DFT results

Q: What does PBEsol give for PtPdTe4 (P21/c)?
A: The lowest zone-center optical phonon frequency (negative if imaginary) is 50.76 1/cm.

Task: estimate the PBE+D3(BJ) result for a monoclinic InAlO3(100) slab (C2/m) (12.6 Å film).
Answer: CBM depth below vacuum 4.17 eV

Q: What does PBE give for the (110) surface of AlTaO4 (I41md) (6.9 Å film)?
A: The CBM depth below vacuum is 4.54 eV.

Task: estimate the GLLB-SC result for rhombohedral BiSbSeTe2 (R3m).
Answer: calculated E_g (direct) 0.233 eV

Q: What does PBEsol give for a monoclinic PtAu3(010) slab (C2/m) (4.3 Å film)?
A: The work function Φ is 5.25 eV.

Task: estimate the PBE result for a neutral As vacancy in B2AsSb (R3m) (28-atom cell, from the pure elements).
Answer: ΔE_f 5.38 eV

Task: estimate the PBE result for a (100) slab of white tin (Sn) (14.8 Å film).
Answer: work function Φ 4.12 eV
In the lab, it shows a work function of 4.4 eV ((100) face).

Q: What does r2SCAN give for tetragonal Tl3InS4 (I422)?
A: The E_f is -0.29 eV/atom.

Task: estimate the PBEsol result for a hcp Co(0001) slab (17.8 Å film).
Answer: work function Φ 5.13 eV
In experiments on the (0001) surface of Co (P63/mmc), the work function is 5.2 eV (single crystal, (0001) face, angle-resolved photoemission).

Task: estimate the LDA result for trigonal InGaAl4P6 (P3m1).
Answer: C33 169.1 GPa, C44 40.96 GPa and ω_max(Γ) of the simulation cell 480.7 1/cm

Task: estimate the WC result for a neutral Pd vacancy in a sheet of PdTa2Se5 (32-atom cell).
Answer: work function Φ 5.22 eV

Q: What does PBE give for a nanosheet of Nb2PdS6?
A: The density of states within about 0.4 eV of the Fermi energy is 0.169 states/eV per atom.

Q: What does r2SCAN give for In substituting for Zn in CdMg2ZnO4 (Amm2) (1 in 4)?
A: The calculated width of the largest electronic gap close to E_F is 1.675 eV and the calculated highest occupied to lowest unoccupied eigenvalue gap is 0.000 eV.

Q: What does SCAN give for a W atom occupying a Mo lattice site in rhombohedral MoAl5 (R-3c) (12.5% W)?
A: The density of states within about 0.4 eV of the Fermi energy is 0.242 states/eV per atom.

Q: What does rev-vdW-DF2 give for rhombohedral GeSe (R3m)?
A: The volume is 23.0 A^3/atom.
In the lab, GeSe (Pnma) shows a volume of 22.91 Å³/atom (diffraction).

Task: estimate the PBE result for a monoclinic PtPdGeSi(010) slab (P21/m) (5.4 Å film) (remark: doubtful: it includes the strain energy of another functional's geometry).
Answer: surface energy per unit area 1.22 J m⁻²

Q: What does PBEsol give for PbZr3O8 (Cmmm)?
A: The E_f is -2.83 eV/atom.

Q: What does PBE give for a rhombohedral NaAlSSe(11-20) slab (R3m) (5.4 Å film) (remark: doubtful: it includes the strain energy of another functional's geometry)?
A: The surface energy per unit area is 0.42 J m⁻².

Q: What does LDA give for chalcopyrite CdSnAs2?
A: The volume is 27.5 A^3/atom.

Task: estimate the PBE+D3(BJ) result for a nanosheet of rhombohedral Ga3P3H2 (R3m) (1 layer).
Answer: cleavage energy E_cl 0.34 J m⁻²

Task: estimate the PBEsol result for a neutral Nb vacancy in tetragonal TiNbRu4Al2 (P4/mmm) (32-atom cell).
Answer: density of states within about 0.4 eV of the Fermi energy 0.729 states/eV per atom

Q: What does PET-OMat-S (machine-learned potential) give for Sb substituting for Si (site 4 of 5) in Ge7Si5 (P3m1) (1 in 15)?
A: The substitutional energy is 0.66 eV.

Task: estimate the rev-vdW-DF2 result for a nanosheet of orthorhombic CoCrS2Br2 (Pmm2) (1 layer) (remark: doubtful).
Answer: density of states within about 0.2 eV of the Fermi energy 0.214 states/eV per atom and DOS spin polarization near E_F 38.76 %

Task: estimate the PBE result for a nanosheet of LiO4Br.
Answer: CBM depth below vacuum 4.73 eV

Task: estimate the PBEsol result for an O1-LiTiS2(10-10) slab (14.7 Å film).
Answer: surface energy per unit area 0.72 J m⁻²

Q: What does r2SCAN give for cubic AgPb (Pm-3m)?
A: The density of states within about 0.2 eV of the Fermi energy is 0.348 states/eV per atom and the ⟨v_F⟩ is 11.39 10⁵ m/s.

Task: estimate the vdW-DF-C09 result for cubic CaSn3Se4 (Pm-3m).
Answer: E_f -0.96 eV/atom

Q: What does PBE give for an orthorhombic Hf2TiN3(010) slab (Immm) (6.7 Å film)?
A: The mean nearest-neighbour distance is 2.160 Å, the film thickness measured between the outermost atomic centers is 4.661 Å and the separation of the closest pair of atoms is 2.037 Å.

Task: estimate the PBEsol result for neutral interstitial C in beta-SiC (54-atom cell) (remark: doubtful: the moment doesn't fit the electron count, so bands are partly filled on this k-mesh).
Answer: net spin magnetisation per cell 0.963 μ_B and largest atomic spin magnetic moment 0.105 μ_B

Task: estimate the PBEsol result for S-MgCuAl2.
Answer: volume 16.2 A^3/atom
When MgCuAl2 (Cmcm) is measured, the volume is 16.55 Å³/atom (diffraction).

Task: estimate the PET-MAD-S 1.6 (machine-learned potential) result for tetragonal TaNbN (P4/nmm).
Answer: E_f -0.86 eV/atom

Task: estimate the PBE+D3(BJ) result for a nanosheet of monoclinic In4TeSe2S (Cm) (2 layers) (remark: doubtful).
Answer: CBM depth below vacuum 4.31 eV